Formula	Symmetry	Case	Theory	Remark	Computed band gap [eV]	measured
lonsdaleite (carbon)	P6_3/mmc	-	HSE06@PBE	-	4.34	C (phase not stated): band gap 5.5 eV (293 K, insulating carbon)
tetragonal MnFe7N2	P4/mmm	-	RPBE	-	0.00	-
orthorhombic W2MoSi6	C222	+0.5% biaxial strain in the (001) plane	rev-vdW-DF2	-	0.00	-
Na2S	P63/mmc	at 8 GPa	GW (G₀W₀@PBE)	-	3.98	-
HfZrO4	P21/m	-0.8% biaxial strain in the (001) plane	PBEsol	-	4.16	-
PbZnSSe	P63mc	-	r2SCAN	-	0.91	-
rhombohedral HfSiC2	R3m	-	PBE	-	1.25	-
Ba3SrNb2O9	P63/mmc	at 4 GPa	PBE	-	3.41	-
PbSrTi2O6	Fm-3m	on the lattice of BaSrTi2O6	PBEsol	-	1.89	Pb0.5Sr0.5TiO3 (alloy): optical gap 3.55 eV (film)
tetragonal GaInN2	P4/mmm	on the lattice of ScInN2	PBEsol	-	0.00	In0.5Ga0.5N (alloy, wurtzite, P63mc): band gap 1.75 eV (film, 295 K, optical absorption)
tetragonal KLaZrO4	P4/nmm	-	AM05+U	-	3.52	-
PdGe	P63/mmc	started as NiAs type	PBEsol	-	0.00	-
monoclinic Al4Te2SeS	Pm	-0.5% biaxial strain in the (100) plane	HSE06@PBE	-	2.12	-
orthorhombic MgCo3Ni3Sn6	Cmm2	+0.8% biaxial strain in the (001) plane	PBEsol	-	0.00	-
LaAgOS	P3m1	+1.6% biaxial strain in the (0001) plane	PBE	-	0.28	-
trigonal Al3SbAs2	P3m1	-	HSE06@PBE	-	1.16	-
η-Cu2In	-	at 10 GPa	MS2	-	0.00	-
MgSn5O6	P4mm	+1.2% biaxial strain in the (001) plane	HSE06@PBE	-	1.17	-
rutile HfO2	P42/mnm	-	GW (G₀W₀@LDA)	-	5.86	HfO2 (phase not stated): band gap 5.5 eV
tetragonal HfZrGe2O8	I-4	+3% biaxial strain in the (001) plane, other dimensions held	HSE06@PBE	-	5.36	-
trigonal Ge5Si3	P3m1	-	GW (G₀W₀@PBE)	doubtful: the step to a band edge, which was taken from another method's bands, may not hold here	0.77	-
hexagonal Ti3Ir3GeSi2	P-62m	at 12 GPa	LDA	-	0.00	-
GeHf5N8	R-3m	-	HSE06@PBE	-	1.61	-
Hf3ZrN2	Amm2	-1.2% uniaxial strain along [001]	PBEsol	-	0.00	-